Calculated properties

PBE0@PBE run on β-GaS (P6₃/mmc, no. 194), neutral S vacancy, under +0.8% of biaxial strain in the (0001) plane, 32-atom cell finished: calculated largest spacing between adjacent energy levels near the Fermi level = 1.575 eV, calculated highest occupied to lowest unoccupied eigenvalue gap = 1.575 eV; vs expt.: undoped GaS (P63/mmc): band gap = 2.5 eV
PBE0@PBE run on LiF₂H (R-3m, no. 166), neutral F vacancy, under -2% of biaxial strain in the (0001) plane (on the ordered crystal's own axes), 32-atom cell (remark: doubtful) finished: calculated largest spacing between adjacent energy levels near the Fermi level = 4.897 eV
PBE run on ordered Hf₀.₅Zr₀.₅O₂ (P-4m2, no. 115), neutral Zr vacancy, 24-atom cell finished: calculated largest spacing between adjacent energy levels near the Fermi level = 2.998 eV, calculated highest occupied to lowest unoccupied eigenvalue gap = 0.264 eV
rev-vdW-DF2 run on MoWS₂Se₂ (P1, no. 1) finished: calculated largest spacing between adjacent energy levels near the Fermi level = 0.847 eV, calculated highest occupied to lowest unoccupied eigenvalue gap = 0.847 eV; vs expt.: MoWS2Se2 (alloy, P63/mmc): optical gap = 1.74 eV (nanostructure, UV-Vis absorbance)
HSE06@PBE run on HfZrSi2O8 (I-4m2), neutral O vacancy (site 1 of 2), 36-atom cell finished: calculated largest spacing between adjacent energy levels near the Fermi level = 4.172 eV, calculated highest occupied to lowest unoccupied eigenvalue gap = 4.172 eV
HSE06 run on NiO (R-3m, no. 166), substitutional Au on the Ni site, 1 in 14 finished: calculated largest spacing between adjacent energy levels near the Fermi level = 1.990 eV, calculated highest occupied to lowest unoccupied eigenvalue gap = 0.000 eV, net spin magnetic moment per cell = 1 μ_B, highest spin magnetic moment among all atomic sites = 1.651 μ_B; vs expt.: undoped NiO (R-3m): band gap = 3.5 eV (4 K, optical reflectivity)
PBE+D3(BJ)+U run on ordered Mg₀.₇₅Zn₀.₂₅O (Pm-3m, no. 221), neutral O vacancy (next to 4 Mg and 2 Zn), 32-atom cell finished: calculated largest spacing between adjacent energy levels near the Fermi level = 2.312 eV, calculated highest occupied to lowest unoccupied eigenvalue gap = 2.312 eV
HSE03 run on SnZrSr₂O₆ (I4/m, no. 87) finished: calculated largest spacing between adjacent energy levels near the Fermi level = 5.534 eV, calculated highest occupied to lowest unoccupied eigenvalue gap = 5.534 eV
HSE06 run on ordered ZnS₀.₇₅Se₀.₂₅ (P3m1, no. 156), neutral Zn vacancy (site 4 of 4), 32-atom cell (remark: doubtful: the moment doesn't fit the electron count, so bands are partly filled on this k-mesh) finished: calculated largest spacing between adjacent energy levels near the Fermi level = 2.889 eV, calculated highest occupied to lowest unoccupied eigenvalue gap = 0.000 eV, net spin magnetic moment per cell = 1 μ_B, highest spin magnetic moment among all atomic sites = 0.248 μ_B
MS2 run on ZnCdMg₂O₄ (P3m1, no. 156), neutral Cd vacancy, 32-atom cell finished: calculated largest spacing between adjacent energy levels near the Fermi level = 0.961 eV, calculated highest occupied to lowest unoccupied eigenvalue gap = 0.092 eV
PBEsol run on calcite-type GaBO₃ finished: calculated largest spacing between adjacent energy levels near the Fermi level = 4.161 eV, calculated highest occupied to lowest unoccupied eigenvalue gap = 4.161 eV
HSE06@PBE run on SnMgO₂ (Pm, no. 6), neutral Mg vacancy (site 2 of 3), 24-atom cell finished: calculated largest spacing between adjacent energy levels near the Fermi level = 1.890 eV, calculated highest occupied to lowest unoccupied eigenvalue gap = 1.890 eV